r²SCAN+rVV10 gives Cu2GaAlS4 (I-4) an aa component of the lattice thermal conductivity tensor at 300 K (BTE with r2SCAN force constants) of 9.23 W/mK, a phonon thermal conductivity along b at 300 K from r²SCAN Boltzmann transport calculations of 9.23 W/mK, a lattice thermal conductivity κ$_{L}$ in the c direction at 300 K from the phonon BTE with the r2SCAN functional of 8.86 W/mK, a κ-weighted median phonon MFP (r2SCAN, BTE, 300 K) of 287.9 nm, a lattice contribution to the thermal conductivity at 300 K (directional average, single isotope per element, r2SCAN + BTE) of 9.15 W/mK and a Γ$_{4ph}$/Γ$_{total}$ of heat-carrying phonons at 300 K (r2SCAN, BTE) of 13.6 %.
r2SCAN gives Nb3Ru5B2 (P4/mbm) a mass density of 10.08 g/cm^3, an E$_{compound}$ − E$_{competing}$ phases of -52 meV per atom, a cohesive energy of 6.83 eV atom⁻¹ and a density of states at the Fermi level of 0.20 per eV per atom.
r2SCAN predicts that Ta$_{4}$CN (P$\bar{3}$m1) has an rms Fermi velocity of 6.39 10⁵ m/s, a plasma energy along the a direction of 5.18 eV, a ħω_p,b of 5.18 eV and a c-axis plasma frequency of 6.06 eV.
Experiment gives MnH6C2P2O6 (P-1) a volume of 9.61 Å³/atom (298 K, diffraction). r2SCAN predicts that triclinic MnH6C2P2O6 (P-1) has a volume per atom of 9.6 Å^3/atom.
vdW-DF3-opt2 predicts that Sb$_{3}$Te$_{2}$ (R$\bar{3}$m) has a mass density of 6.56 g/cm^3, an E$_{compound}$ − E$_{competing}$ phases of 33 meV per atom and a density of states at the Fermi level of 0.62 per eV per atom.
r2SCAN predicts that the (110) surface of cubic KAlO$_{2}$ (remark: perhaps lowered by a distortion) has a specific surface energy of 1.10 J/m².
r2SCAN gives AgGa$_{3}$As$_{2}$Se$_{2}$ (C2) a calculated energy gap of 0.41 eV.
HSE06+D3 gives CsBeF$_{3}$ (Pnma) a calculated smallest direct gap of 9.09 eV, a mass density of 3.69 g/cm^3 and an E$_{compound}$ − E$_{competing}$ phases of -3 meV per atom.
r2SCAN predicts that a (211)-oriented surface of cubic NdPd3Se4 (#223) has a specific surface energy of 0.69 J/m².
r2SCAN predicts that the (10-14) surface of Mg3MoO6 (R3) (remark: may be polar) has a specific surface energy of 1.18 J/m².
r2SCAN predicts that the (100) surface of Mg$_{3}$NiO$_{4}$ (Pm$\bar{3}$m) has a specific surface energy of 1.12 J/m².
HSE06 predicts that Sr$_{2}$PdO$_{3}$ (C2/c) has a calculated smallest direct gap of 2.46 eV and a calculated band gap with SOC of 2.30 eV.